DFT results

tetragonal Nb2TaAl (P4/mmm, no. 123) by WC → stiffness matrix element C13 123.9 GPa, stiffness matrix element C33 263.7 GPa, stiffness matrix element C44 68.13 GPa, Poisson's ratio (Hill) 0.326, longitudinal sound speed in the polycrystalline material 5.259 km s⁻¹, transverse sound velocity v_t of the polycrystalline aggregate 2.670 km s⁻¹
rhombohedral copper(I) cyanide (R3m, no. 160) by rev-vdW-DF2 → stiffness matrix element C44 -0.49 GPa
PdCo2Sn4 (C2/m), +1.6% biaxial strain in the (100) plane by DFT-HSE06 → N(E) within ~0.2 eV of E_F 0.377 states/eV per atom
monoclinic NiFe2Se4 (C2/m, no. 12), ε_biax = -2.25% in the (001) plane, all other strains zero by DFT-r2SCAN → net magnetization 0.6 μ_B/atom
cubic barium gadolinium niobate (Fm-3m, no. 225) by HSE06+BSE (remark: doubtful) → exciton binding energy (lowest direct state) 0.589 eV, lowest bright exciton energy 3.926 eV, 589 nm refractive index with excitonic contributions included 2.140
hexagonal boron nitride (P-6m2, no. 187) by DD-r2SCANH → theoretical smallest direct gap 6.895 eV; vs observed: BN (hexagonal (layered), P63/mmc): smallest direct gap = 6.42 eV (film, 300 K, photocurrent excitation spectroscopy)
rhombohedral In4AlP2As3 (R3m, no. 160) by SCAN (remark: doubtful: it includes the strain energy of another functional's geometry) → heat of formation -0.4 eV atom⁻¹
orthorhombic BVO (Cmcm, no. 63) by DFT-r2SCAN (remark: doubtful: two programs disagree under PBEsol) → k (193 nm) 1.656
trigonal Ni2PdSn2 (P3m1, no. 156), +0.5% (0001) biaxial strain by DFT-r2SCAN → a-axis length 4.249 Å, c-axis length 5.252 Å, mass per unit volume 9.326 g/cm³, avg. NN distance r_NN 2.548 Å, minimum distance from Sn to its nearest neighbors 2.457 Å, largest Sn–ligand distance in the first coordination shell 2.879 Å
monoclinic C6H4N2Se (P2_1/c, no. 14), external pressure of 3 GPa by r2SCAN+D3(BJ) (remark: without LO-TO splitting) → top zone-centre optical mode 3235 cm-1
tetragonal Hf4MoWPb2 (P4/mmm, no. 123), +3% (100) biaxial strain by MACE-MPA-0 (machine-learned potential) → strain energy per atom 14.40 meV/atom, average in-plane normal stress (+ tensile, − compressive) 3.464 GPa
rhombohedral Pt2RuAl4 (R3m, no. 160) by MACE-MPA-0 (machine-learned potential) → lowest zone-center optical phonon frequency (negative if imaginary) 36.60 cm-1